When Cu2ZnGeSe4 (I-42m) is measured, the volume is 21.73 Å³/atom (diffraction). We ran PBE0 on stannite-type Cu2ZnGeSe4 and found that its volume per atom is 22.1 Å³ per atom.